Computed values

Compound	Symmetry	Case	Functional	Magnetization M [μB per atom]	expt.
CoCrFeSi	#216	at 10 GPa	DFT-PBEsol	0.6	CoCrFeSi (alloy, Fm-3m) at ambient pressure: saturation moment per atom = 0.705 μB (saturation magnetization)
CoFeMn2Ti2V2	#99	+2% uniaxial strain along [001], other dimensions held	DFT-PBEsol	0.1	-
Co2Ni2Pt	#166	+1.6% biaxial strain in the (0001) plane	DFT-PBE	1.0	-
GeNi3O4	#8	-	rev-vdW-DF2	0.5	-
CoAg2	Fm-3m	-	DFT (r2SCAN)	0.7	-
CeSi (cerium monosilicide)	#62	-2% uniaxial strain along [010]	DFT-PBE	0.4	unstrained CeSi (orthorhombic FeB-type, Pnma): saturation moment per atom = 0.875 μB (single crystal)
CuFeHf2O6	#146	-	hybrid DFT (HSE06)	0.5	-
PrOCl (praseodymium oxide chloride)	#129	+1.5% biaxial strain in the (001) plane	DFT-PBE	0.7	-
MnS (manganous sulfide)	#166	+1.6% biaxial strain in the (0001) plane, other dimensions held	DFT-PBE	0.0	-
CaNi5	#191	on the lattice of CaZn5	DFT (LDA)	0.4	-
MnCoPtNi	Pmm2	-	DFT-PBE	1.5	-
Fe7Ni	#12	-	DFT (LDA)	1.8	-
BaFe2O6Sn	#123	at 1.5 GPa	DFT (r2SCAN)	0.7	-
CaO6Ru2Sr	#121	-	SCAN	0.0	-
MgY2CrO6	P21/c	-	PBE+U	0.2	-
Al4VZn	#182	-	DFT-PBE	0.3	-
Te4VW	-	atomically thin sheet, on the lattice of TaWTe4	DFT (LDA)	0.1	-
BaGeNiO4	#19	-	DFT (r2SCAN)	0.0	-
FeNi2Pt	#187	-	DFT (LDA)	1.0	-
Cu2MnO5Sr2	#65	-	PBE+U	0.0	-
Ca3O7V2	#36	-	PBE+U	0.0	-
V2SSe3	P3m1	+1% biaxial strain in the (0001) plane	DFT-PBE	0.3	-
Co3Pd2	#166	-	revPBE	1.2	-
Mn2O4Pd	#55	-	PBE+U	0.0	-